Simulation summary

Within LDA, ordered MoSe$_{0.75}$Te$_{1.25}$ (#6) is found to have a density of states within about 0.4 eV of the Fermi energy of 0.326 states/eV per atom. Within PBE, the (110) surface of zinc-blende SiGe (F-43m) (7.9 Å film, hydrogen-capped) is found to have an ionization energy of 4.6 eV. a (11$\bar{2}$0)-oriented Hg$_2$Zn$_3$S$_4$Se surface (#160) (t$_{film}$ = 7.9 Å) was studied in PBE, where its ionization energy equals 6.0 eV. Within PBEsol, RuAl (P4/mmm) (under +3% of biaxial strain in the (001) plane) is found to have a density of states within about 0.4 eV of the Fermi energy of 0.757 states/eV per atom. Within LDA, Li$_3$Al$_2$GaO$_6$ (#12) is found to have a calculated band-gap energy of 5.2 eV. A $\mathrm{Sn_{In}}$ center in ordered In$_{0.5}$Ga$_{0.5}$Sb (#156) (on 1 of 9 sublattice sites) was studied in PBEsol, where its calculated HOMO-LUMO gap equals 0.000 eV. The (11-20) surface of Au2In3Sn (R3m) (4.6 Å film) was studied in PET-OMAD-S (machine-learned potential), where its surface energy per unit area equals 0.6 J/m^2. Experiment gives bulk CsF (Fm-3m) a band gap of 9.9 eV. a (110)-oriented rock-salt CsF surface (t$_{film}$ = 6.3 Å) was studied in LDA, where its calculated band-gap energy equals 4.1 eV. A $\mathrm{Ti_{Hf}}$ center in C15 HfW$_2$ (#227) (on 1 of 8 sublattice sites) was studied in PBEsol, where its density of states within about 0.4 eV of the Fermi energy equals 0.452 states/eV per atom. Within PBEsol, the (11-20) surface of Mg2NiZnSn2 (R3m) (8.7 Å film) is found to have an electron work function of 4.1 eV. The (11-20) surface of CoCu (P-6m2) (6.1 Å film) was studied in PBEsol, where its surface energy per unit area equals 2.3 J/m^2. Sc$_2$Pt$_3$Si$_2$ (#55) was studied in PBEsol, where its ΔE$_f$ equals -1.2 eV per atom. A 2D sheet of skippenite (Bi$_2$Se$_2$Te) (#166) (3L) was studied in r2SCAN+D3(BJ), where its EA equals 4.7 eV. Rb$_2$CaZnBr$_6$ (#225) was studied in PET-MAD-S 1.6 (machine-learned potential), where its volume per atom equals 32 Å3/atom. In experiments on MoO2 (P42/mnm), the volume is 11.02 Å³/atom (diffraction). rutile MoO$_2$ was studied in PBEsol, where its volume per atom equals 11 Å3/atom. Within PBEsol, a (10$\bar{1}$0)-oriented WTiN$_2$ surface (#164) (t$_{film}$ = 9.8 Å) is found to have a mean nearest-neighbor separation of 2.037 Å, a z$_{max}$ − z$_{min}$ of the slab's atomic positions of 8.313 Å and a smallest interatomic separation of 1.940 Å. LiBaBi (#189) was studied in PET-OMat-S+D3(BJ) (machine-learned potential), where its ΔE$_f$ equals -0.8 eV per atom. ordered Mo$_{0.5}$W$_{0.5}$S$_2$ (#8) was studied in LDA (remark: doubtful), where its electron band mass equals 0.67 mₑ. Within revTPSS, ordered In$_{0.5}$Ga$_{0.5}$Se (#160) is found to have an electron band mass of 0.09 mₑ. Within LDA, AgCuNiAl (F-43m) is found to have a density of states within about 0.4 eV of the Fermi energy of 0.411 states/eV per atom. a (001)-oriented Al$_4$SiO$_8$ surface (#12) (t$_{film}$ = 14.8 Å) was studied in PBEsol, where its surface energy per unit area equals 1.9 J/m^2. Within PBEsol, Cd8S7Se (Cmmm) is found to have a lattice parameter a of 7.692 Å, a cell parameter along the b axis of 21.74 Å and a cell length c of 3.843 Å. Ba2SO5 (C2/m) was studied in SevenNet-l3i5 (machine-learned potential), where its volume per atom equals 19 Å3/atom. Within r²SCAN, a $\mathrm{Mn_{Ge}}$ center (next to 1 Ge and 3 Sn) in ordered Ge$_{0.75}$Sn$_{0.25}$ (#156) (on 1 of 27 sublattice sites) is found to have a density of states within about 0.4 eV of the Fermi energy of 0.115 states/eV per atom, an electron spin polarization in an energy window around E$_F$ of 12.71 %, a total magnetization of the cell of 3.509 Bohr magnetons and a highest spin moment of any atom of 3.555 Bohr magnetons. A $\mathrm{I_{Te}}$ center (next to 6 Ge) in Sc$_2$Ge$_2$Te$_5$ (#164) (on 1 of 20 sublattice sites) was studied in rev-vdW-DF2, where its lattice parameter a equals 4.173 Å, its average distance from the impurity site to the 6 nearest atoms equals 3.109 Å and its relative change in mean atomic volume equals 0.676 %. In the lab, bulk Mn2V2O7 (beta, monoclinic thortveitite-like, C2/m) shows a band gap of 1.75 eV (powder, UV-vis diffuse reflectance). a (010)-oriented beta-Mn$_2$V$_2$O$_7$ surface (#12) (t$_{film}$ = 8.5 Å) was studied in LDA (remark: doubtful: the gap is so narrow that the bands may be crossed or inverted), where its calculated band-gap energy equals 0.0 eV. a (110)-oriented B3 AlSb surface (t$_{film}$ = 8.7 Å) was studied in PBE (remark: doubtful: it includes the strain energy of another functional's geometry), where its surface energy per unit area equals 0.6 J/m^2. Within PBE+D3, a (11$\bar{2}$0)-oriented 6R-CaSi$_2$ surface (#166) (t$_{film}$ = 7.8 Å) is found to have an electron work function of 3.8 eV. The (100) surface of GeSiN2O (P21) (4.8 Å film) was studied in PBE+D3(BJ), where its ionization energy equals 6.9 eV. A $\mathrm{V_{C}}^{0}$ center (site 3 of 3) in SiC (#44) (30-atom simulation cell) was studied in PBE, where its average outward relaxation of the first-neighbor shell around the defect equals 0.084 Å and its max. displacement of host atoms equals 0.427 Å. A 2D sheet of MoSTe (#160) (2L) was studied in LDA (remark: doubtful), where its ionization energy equals 3.7 eV. Within PBE, MgCdZnTe3 (Imm2) is found to have an orientationally averaged effective hole mass (harmonic average) of 0.261 mₑ.